Calculated properties

According to DFT-LDA, InI$_{3}$ (P2$_{1}$/c) (-1.5% biaxial strain in the (001) plane) has a volume of 38.0 Å³/atom. According to PBE+U, AgFeRhF6 (P42nm) has a volume of 14.1 Å³/atom. According to PET-OMat-S (machine-learned potential), TiSi$_{2}$N$_{4}$ (Pm) (at 10 GPa) has a volume of 10.9 Å³/atom. According to r²SCAN, ordered Hf$_{0.25}$Zr$_{0.5}$Ti$_{0.25}$O$_{2}$ (Cm) (-3.6% uniaxial strain along [100]) has a volume of 13.3 Å³/atom. In experiments on SbO2 (C2/c), the volume is 12.66 Å³/atom (diffraction). At the optB88-vdW level, β-SbO$_{2}$ shows a volume of 13.3 Å³/atom. According to GGA-PBE, MoCrCa$_{2}$O$_{8}$ (I-4m2) (remark: doubtful) has a volume of 14.8 Å³/atom. According to GGA-PBE, AlB$_{4}$N$_{5}$ (R3m) has a volume of 6.9 Å³/atom. According to DFT-LDA, BaAlSiH (P3m1) (+0.5% biaxial strain in the (0001) plane) has a volume of 20.0 Å³/atom. According to GGA-PBE, SnSi$_{5}$Ge$_{6}$ (Pm) has a volume of 23.1 Å³/atom. According to GGA-PBE, ordered Zr$_{0.5}$Ti$_{0.5}$O$_{2}$ (Cmmm) (-0.8% biaxial strain in the (100) plane) has a volume of 11.7 Å³/atom. According to PET-OMat-S (machine-learned potential), Ni$_{2}$FeMn (Imm2) (-0.5% biaxial strain in the (100) plane) has a volume of 11.0 Å³/atom. At the GGA-PBE level, PbSi$_{5}$ (P3m1) shows a volume of 23.3 Å³/atom. According to GGA-PBE, B32 CdLi has a volume of 18.9 Å³/atom. At the GGA-PBEsol level, ordered Ga$_{0.5}$Al$_{0.5}$N (P3m1) (+1% uniaxial strain along [11-20]) shows a volume of 11.0 Å³/atom. According to PET-OMat-S (machine-learned potential), RuLiP (P-62m) has a volume of 12.8 Å³/atom. According to GGA-PBE, FeMnMo$_{4}$B$_{4}$ (P4/m) has a volume of 10.5 Å³/atom.